Q: What does MEAM (force field) give for Mn₂Fe₄CoNi₅ [Pmm2] (-1% uniaxial strain along [010])?
A: The volume is 11.5 Å³ per atom.

Q: What does rVV10 give for C17H13F3O5S [P-1] (at 2 GPa)?
A: The lattice constant b is 9.042 Å, the lattice constant c is 10.90 Å, the density is 1.811 g/cm³, the mean distance to the nearest neighbour is 1.220 Å, the shortest distance from O to its first shell of neighbours is 1.365 Å and the longest distance from O to its first shell of neighbours is 1.603 Å.

Task: estimate the DFT-PBEsol result for CsTaAs₂O₈ [C2/m] (remark: doubtful).
Answer: mean electron mass 0.97 electron masses

Task: estimate the DFT-r2SCAN result for Cr₃Zn₃O₈ [R-3m].
Answer: density of states within about 0.4 eV of the Fermi level 0.314 states/eV per atom, spin polarisation near the Fermi level 99.93 % and largest spin moment on one atom 2.665 μB

Task: estimate the rev-vdW-DF2 result for Ge₆SnSe₈ [R-3] (+2.4% shear strain between [1-100] and [0001]) (remark: doubtful: the gap is so narrow that the bands may be inverted).
Answer: hole mass (harmonic mean over directions) 0.970 m_e

Task: estimate the DFT-PBEsol result for Ta₃WCN₂ [Imm2].
Answer: volume 11.6 Å³ per atom

Q: What does DFT-PBEsol give for Ag2NiAu [P4/mmm]?
A: The mean Fermi velocity is 4.583 10⁵ m/s.

Q: What does DFT-r2SCAN give for Sc₃BiN [Pm-3m]?
A: The Poisson's ratio (Hill average) is 0.295, the longitudinal speed of sound in a polycrystal is 5.165 km/s, the transverse speed of sound in a polycrystal is 2.785 km/s and the elastic Debye temperature is 352.6 K.

Task: estimate the DFT-PBEsol result for FePtNi₁₄ [Amm2] (-1.5% biaxial strain in the (100) plane).
Answer: longest distance from Fe to its first shell of neighbours 2.511 Å and strain normal to the (100) plane 0.986 %

Q: What does HSE06+D3(BJ) give for α-nitrogen (N)?
A: The volume is 22.9 Å³ per atom.

Q: What does PET-OMAD-S (machine-learned potential) give for cubic perovskite SrSiO₃ (-1.5% biaxial strain in the (001) plane)?
A: The volume is 9.6 Å³ per atom.
Experimentally, unstrained SrSiO3 (C2/c) has a volume of 14.92 Å³/atom (293 K, diffraction).

Task: estimate the PET-OMat-S (machine-learned potential) result for Fe₇Sn [I4/mmm] (-2% uniaxial strain along [001]).
Answer: volume 12.6 Å³ per atom

Task: estimate the DFT-HSE06 result for PdPtBi₂O₈ [P2/m] (+1% biaxial strain in the (100) plane).
Answer: density of states within about 0.4 eV of the Fermi level 0.230 states/eV per atom

Task: estimate the MS0 result for Rh₅PtAl₆ [Cmmm].
Answer: volume 13.3 Å³ per atom

Q: What does vdW-DF2 give for Sr₂LiZn₂Sb₃ [P6₃/mmc] (at 0.5 GPa)?
A: The volume is 30.1 Å³ per atom.

Task: estimate the PET-OMAD-S (machine-learned potential) result for SrCaCu₄O₄ [I-4m2].
Answer: volume 13.6 Å³ per atom

Task: estimate the DFT-r2SCAN result for BaZnS2O8 [P-3].
Answer: volume 13.3 Å³ per atom

Task: estimate the DFT-r2SCAN result for KZnP [P-6m2] (on the lattice of RbZnP).
Answer: shear modulus (Hill average) 22.62 GPa, Young's modulus (Hill average) 54.74 GPa, elastic constant C11 109.8 GPa, elastic constant C12 29.45 GPa and elastic constant C13 -0.05 GPa

Q: What does DFT (LDA) give for NaCa3Ta2O9 [P-3m1] (on the lattice of NaBa3Ta2O9)?
A: The density of states within about 0.4 eV of the Fermi level is 0.527 states/eV per atom.

Q: What does PBEsol+SOC give for CsMnC3N3 [Fm-3m] (-0.75% uniaxial strain along [111])?
A: The net moment is 0.12 μB per atom.

Q: What does DFT-HSE06 give for corundum-type In₂O₃ (+4.5% shear strain between [1-100] and [11-20])?
A: The mean distance to the nearest neighbour is 2.116 Å, the shortest distance from O to its first shell of neighbours is 2.111 Å and the longest distance from O to its first shell of neighbours is 2.287 Å.

Q: What does DFT-HSE06 give for Ba₂Zn₂Se₃S [Pm]?
A: The volume is 34.7 Å³ per atom.

Q: What does DFT-r2SCAN give for Cu4CdHgCl8 [Amm2]?
A: The mean electron mass is 0.31 electron masses.

Task: estimate the rVV10 result for C14H14N4O6 [P-1] (at 1.5 GPa).
Answer: volume 8.3 Å³ per atom
In the lab, C14H14N4O6 (P-1) at ambient pressure shows a volume of 9.08 Å³/atom (100 K, diffraction).

Task: estimate the DFT-PBEsol result for Ta₅Ag₃ [C2/m] (+0.8% biaxial strain in the (010) plane).
Answer: density of states within about 0.2 eV of the Fermi level 0.848 states/eV per atom, energy relative to the unstrained cell 1.858 meV/atom and mean in-plane stress, positive in tension 2.322 GPa

Q: What does DFT-HSE06 give for Rh3Ni3Ru2Al8 [P4mm] (remark: doubtful: it includes the strain energy of another functional's geometry)?
A: The energy relative to the P4/mmm order with 50% unlike pairs is -7.144 meV/atom.

Q: What does MGGAC give for Hf2TeOH2Br2 [Pm]?
A: The reflectance at 589 nm is 20.78 %, the refractive index at 589 nm is 2.655, the extinction coefficient at 589 nm is 0.215, the refractive index at 193 nm is 2.158 and the extinction coefficient at 193 nm is 1.605.

Q: What does DFT (LDA) give for PbSnSe2 [Amm2] (+1% uniaxial strain along [010])?
A: The volume is 26.3 Å³ per atom.

Q: What does DFT-HSE06 give for Y₃Co₃In [Cmcm] (remark: doubtful: it relaxed to a cell whose proportions differ from the given one's by over 8%)?
A: The energy of formation is -0.28 eV per atom.

Task: estimate the DFT-PBEsol result for CoCu [P4/nmm] (at 10 GPa).
Answer: net moment 0.72 μB per atom

Task: estimate the PBEsol+SOC result for Fe₂CoB₂ [P4/mbm].
Answer: net moment 0.84 μB per atom

Task: estimate the DFT-r2SCAN result for Rh₂CoBi [I4/mmm] (spins 120° spiral).
Answer: density of states within about 0.4 eV of the Fermi level 0.460 states/eV per atom, largest spin moment on one atom 2.080 μB and energy relative to the parallel start 83.95 meV per Co atom